| Compound | Space group | Case | Theory | Remark | Result | observed |
|---|---|---|---|---|---|---|
| rhombohedral Au2CuSn | R3m, #160 | - | r2SCAN | - | lattice constant a 4.345 Å; lattice constant c 13.88 Å; density 12.64 g/cm³; mean distance to the nearest neighbour 2.638 Å | - |
| V2Sn2S3Se5 | P3m1 | no spin | r²SCAN+D3(BJ) | - | density of states within about 0.4 eV of the Fermi level 0.551 states/eV per atom | - |
| C6Cl4S4 | P21/c | -1.2% uniaxial strain along [001] | rVV10 | - | energy relative to the unstrained cell 0.003 meV/atom; uniaxial stress, positive in tension -0.004 GPa | - |
| LaNiAl | C2/m | - | HISS+SOC | - | density of states within about 0.2 eV of the Fermi level 0.358 states/eV per atom | - |
| hcp Kr | - | at a pressure of 1.5 GPa | PET-OMat-S+D3(BJ) (machine-learned potential) | - | bulk modulus 25 GPa | Kr (fcc, Fm-3m) at ambient pressure: bulk modulus = 3.5 GPa (low temperature) |
| monoclinic BaSbO3 | C2/m, #12 | +0.75% axial strain in the [001] direction | r2SCAN | doubtful | hole mass (harmonic mean over directions) 0.610 m_e | - |
| Ni5Sn2 | P4/mmm | - | r2SCAN | - | energy of formation 0.0 eV/atom | - |
| tetragonal Pd10AlGaAs2 | I4/mmm, #139 | - | PBEsol | - | density of states within about 0.4 eV of the Fermi level 0.185 states/eV per atom; shear modulus (Hill average) 72.94 GPa; Young's modulus (Hill average) 193.0 GPa; elastic constant C11 295.3 GPa; elastic constant C12 110.2 GPa; elastic constant C13 140.6 GPa | - |
| orthorhombic GeH3Cl | Cmc2_1, #36 | at a pressure of 3 GPa | MGGAC | - | mean electron mass 0.56 m_e | - |
| cubic FeIrNiGa | F-43m, #216 | - | PBEsol | - | energy of formation -0.2 eV/atom | - |
| bcc SF6 | Im-3m | at 2 GPa | HSE06+D3 | doubtful: two programs disagree under rev-vdW-DF2 | volume 12 Å³/atom | SF6 (C2/m) at ambient pressure: volume = 12.64 Å³/atom (diffraction) |
| trigonal Hg3Zn3SSe5 | P3m1, #156 | under biaxial strain of +2.4% in the (0001) plane | PBEsol | - | volume 26 Å³/atom | - |
| trigonal IrGe4 | P3_121, #152 | under biaxial strain of -4.5% in the (0001) plane | HISS | - | calculated band gap 0.0 eV | - |
| hexagonal GeSe | P6_3/mmc, #194 | - | HSE06 | - | density of states within about 0.2 eV of the Fermi level 0.045 states/eV per atom | - |
| Fe2Mo | P63/mmc | - | vdW-DF2 | doubtful | calculated band gap 0.0 eV | - |
| orthorhombic Sc8SnGe3N2 | Amm2, #38 | - | LDA | - | calculated band gap 0.0 eV | - |